V8Au2AlSiB4 (Imm2) / DFT-HSE06 / atomic volume: 12.2 Å3/atom
IrRhPt4Al8 (P2/m) / HSEsol / atomic volume: 14.8 Å3/atom
trigonal Zn$_3$S$_2$Se (P3m1) / DFT-PBEsol / atomic volume: 20.3 Å3/atom
tetragonal Co$_2$NbGe$_2$ (I4/mmm) / PET-OMat-S (machine-learned potential) / atomic volume: 14.1 Å3/atom
Pt4Ag (I4/m) / MACE-MPA-0 (machine-learned potential) / atomic volume: 15.9 Å3/atom
hexagonal UPt$_3$ / SevenNet-0 (machine-learned potential) / atomic volume: 18.1 Å3/atom; vs observed: volume 17.62 Å³/atom (diffraction)
HfTaSSe3 (Pm) / r2SCAN+D3(BJ) / atomic volume: 22.7 Å3/atom
orthorhombic IrAl$_3$ (Cmcm) / SOGGA11 / atomic volume: 15.6 Å3/atom
MgYScPd3 (I4/mmm) / MACE-MPA-0 (machine-learned potential) / atomic volume: 18.8 Å3/atom
tetragonal VPt$_4$ (I4/m) / DFT-PBEsol / atomic volume: 14.5 Å3/atom
hexagonal YPd$_2$Sb (P6$_3$/mmc) / DFT-r2SCAN / atomic volume: 20.2 Å3/atom
hexagonal Hf$_3$PdCoCuAl$_3$ (P-6) / DFT-r2SCAN / atomic volume: 16.1 Å3/atom
orthorhombic CaNi$_3$CuAg (Amm2) / PET-OMat-S (machine-learned potential) / atomic volume: 15.3 Å3/atom
tetragonal IrNiCuAl$_2$Ga (I4mm) / DFT-r2SCAN / atomic volume: 12.8 Å3/atom
tetragonal Mg$_5$AgSn$_4$ (P4/mmm) / DFT-PBEsol / atomic volume: 22.2 Å3/atom
tetragonal Mo$_5$Al$_3$ (I4/mcm) / DFT-PBEsol / atomic volume: 15.0 Å3/atom
trigonal ordered In$_{0.5}$Ga$_{0.5}$P$_{0.5}$Sb$_{0.5}$ (P3m1) / DFT-PBEsol / atomic volume: 27.0 Å3/atom
half-Heusler ZrNiBi / PET-OMat-S (machine-learned potential) / atomic volume: 20.6 Å3/atom
rhombohedral Sc$_4$Y$_4$As$_4$BiSb$_3$ (R3m) / PET-OMat-S (machine-learned potential) / atomic volume: 25.3 Å3/atom
beryllium silver iodide (BeAg2I4) (I-42m) / SevenNet-0 (machine-learned potential) / atomic volume: 37.5 Å3/atom
orthorhombic Al$_2$BiSbO$_8$ (Cmmm) / MACE-MPA-0 (machine-learned potential) / atomic volume: 11.1 Å3/atom
rhombohedral Mn$_3$Fe$_2$Co$_2$ (R3m) / DFT-PBEsol / atomic volume: 10.1 Å3/atom
tetragonal Hf$_4$CoBi$_2$ (I4/mcm) / r2SCAN+rVV10 / atomic volume: 22.0 Å3/atom
monoclinic MgCr$_5$Te$_3$Se$_5$ (Cm) / DFT-r2SCAN / atomic volume: 22.5 Å3/atom
rhombohedral HgSnBi$_2$ (R-3m) / DFT-PBEsol / atomic volume: 29.4 Å3/atom
orthorhombic ordered In$_{0.5}$Al$_{0.5}$P$_{0.25}$Sb$_{0.5}$As$_{0.25}$ (Cmm2) / DFT-HSE06 / atomic volume: 27.9 Å3/atom
Y2HfP3 (I4/mmm) / SevenNet-l3i5 (machine-learned potential) / atomic volume: 21.1 Å3/atom
monoclinic Sr$_3$CoC$_3$P$_2$N (Pm) / r2SCAN50 / atomic volume: 20.9 Å3/atom
tetragonal NiZrGeAs (P4/nmm) / DFT-r2SCAN / atomic volume: 16.1 Å3/atom
tetragonal Nb$_3$Ge$_2$ (P4/mbm) / DFT-PBEsol / atomic volume: 16.4 Å3/atom
FeAl6Ge2 (P-62m) / DFT-r2SCAN / atomic volume: 15.8 Å3/atom
rhombohedral YRh$_2$PdGa$_4$ (R-3m) / PET-MAD-S 1.6 (machine-learned potential) / atomic volume: 16.4 Å3/atom